NaNCO in R3m, at 5 GPa | PBEsol | single-crystal elastic constant C44 -19.05 GPa
Ti2CuAl in P3m1 | EAM (force field) | single-crystal elastic constant C44 25.29 GPa | polycrystalline Poisson's ratio ν (Hill average) 0.348 | longitudinal wave velocity of the polycrystalline aggregate 5.194 km s⁻¹ | speed of sound (shear waves, polycrystal) 2.506 km s⁻¹ | Debye temperature from elastic constants 330.6 K
hexagonal CN$_2$Nb$_2$W in P-6m2 | MACE-MPA-0 (machine-learned potential) | single-crystal elastic constant C44 85.19 GPa | polycrystalline Poisson's ratio ν (Hill average) 0.337 | longitudinal wave velocity of the polycrystalline aggregate 6.508 km s⁻¹ | speed of sound (shear waves, polycrystal) 3.228 km s⁻¹ | Debye temperature from elastic constants 488.9 K
D022 titanium trialuminide, external pressure of 3 GPa | PET-OMAD-S (machine-learned potential) | single-crystal elastic constant C44 99.98 GPa | polycrystalline Poisson's ratio ν (Hill average) 0.188 | longitudinal wave velocity of the polycrystalline aggregate 8.144 km s⁻¹ | speed of sound (shear waves, polycrystal) 5.049 km s⁻¹ | Debye temperature from elastic constants 669.6 K; vs observed: TiAl3 (tetragonal, I4/mmm) at ambient pressure: C44 92 GPa (single crystal); TiAl3 (I4/mmm) at ambient pressure: Poisson's ratio 0.16 (single crystal), Debye temperature 681 K (single crystal, 295 K, from elastic constants, ultrasonic velocities)
gamma-cuprous iodide | PBEsol | single-crystal elastic constant C44 24.00 GPa | polycrystalline Poisson's ratio ν (Hill average) 0.351 | longitudinal wave velocity of the polycrystalline aggregate 3.466 km s⁻¹ | speed of sound (shear waves, polycrystal) 1.659 km s⁻¹ | Debye temperature from elastic constants 187.2 K; vs observed: C44 18.2 GPa (sphalerite), longitudinal speed of sound 2.797 km/s (zincblende, single crystal, 300 K, Hill average of single-crystal constants, ultrasonic pulse), Debye temperature 180 K
Ti2VCN2 in I4mm | PET-OMAD-S (machine-learned potential) | single-crystal elastic constant C44 139.1 GPa | polycrystalline Poisson's ratio ν (Hill average) 0.244 | longitudinal wave velocity of the polycrystalline aggregate 9.349 km s⁻¹ | speed of sound (shear waves, polycrystal) 5.436 km s⁻¹ | Debye temperature from elastic constants 857.6 K
trigonal Al$_2$C$_2$TiW$_3$ in P3m1 | PET-OMat-S (machine-learned potential) | single-crystal elastic constant C44 118.5 GPa | polycrystalline Poisson's ratio ν (Hill average) 0.269 | longitudinal wave velocity of the polycrystalline aggregate 5.532 km s⁻¹ | speed of sound (shear waves, polycrystal) 3.111 km s⁻¹ | Debye temperature from elastic constants 432.9 K
tetragonal In$_3$P$_2$Sb in I-4m2 | PET-OMAD-S (machine-learned potential) | single-crystal elastic constant C44 31.37 GPa | polycrystalline Poisson's ratio ν (Hill average) 0.312 | estimated Vickers hardness (empirical correlation) 3.520 GPa | longitudinal wave velocity of the polycrystalline aggregate 4.060 km s⁻¹ | speed of sound (shear waves, polycrystal) 2.121 km s⁻¹ | Debye temperature from elastic constants 232.1 K
rhombohedral Al$_3$As$_4$B in R3m | PET-OMAD-S (machine-learned potential) | single-crystal elastic constant C44 35.63 GPa | polycrystalline Poisson's ratio ν (Hill average) 0.276 | estimated Vickers hardness (empirical correlation) 6.084 GPa | longitudinal wave velocity of the polycrystalline aggregate 5.749 km s⁻¹ | speed of sound (shear waves, polycrystal) 3.196 km s⁻¹ | Debye temperature from elastic constants 386.6 K
half-Heusler MgAuSn in F-43m | PBEsol | single-crystal elastic constant C44 34.96 GPa | polycrystalline Poisson's ratio ν (Hill average) 0.327 | longitudinal wave velocity of the polycrystalline aggregate 3.726 km s⁻¹ | speed of sound (shear waves, polycrystal) 1.891 km s⁻¹ | Debye temperature from elastic constants 225.2 K
wurtzite InN in P63mc, -2.4% biaxial strain in the (0001) plane | PBEsol | single-crystal elastic constant C44 42.44 GPa | strain energy per atom 14.70 meV/atom | average in-plane stress (σ$_{xx}$ + σ$_{yy}$)/2 (tensile > 0) -6.425 GPa | polycrystalline Poisson's ratio ν (Hill average) 0.347 | longitudinal wave velocity of the polycrystalline aggregate 5.612 km s⁻¹ | speed of sound (shear waves, polycrystal) 2.714 km s⁻¹; vs observed: InN (P63mc): C44 55 GPa (film, grazing-incidence inelastic x-ray scattering)
delta′-Al$_3$Li | PBEsol | single-crystal elastic constant C44 41.92 GPa | polarization-averaged intraband plasma energy 8.688 eV | directionally averaged resistivity–mean free path product 8.039 10⁻¹⁶ Ω m² | polycrystalline Poisson's ratio ν (Hill average) 0.234 | longitudinal wave velocity of the polycrystalline aggregate 7.396 km s⁻¹ | speed of sound (shear waves, polycrystal) 4.357 km s⁻¹